Task: estimate the vdW-DF3-opt1 result for Zr2I2BrCl in P1.
Answer: volume 28 Å³ per atom

Q: What does WC give for Ba3SrCa2 in P4/mmm?
A: The volume is 48 Å³ per atom.

Task: estimate the DFT-LDA result for cubic K2ReBr6 (remark: not the ground state).
Answer: volume 28 Å³ per atom
In the lab, it shows a volume of 31.65 Å³/atom (diffraction).

Q: What does DFT (PBEsol) give for UPt5 in F-43m?
A: The volume is 17 Å³ per atom.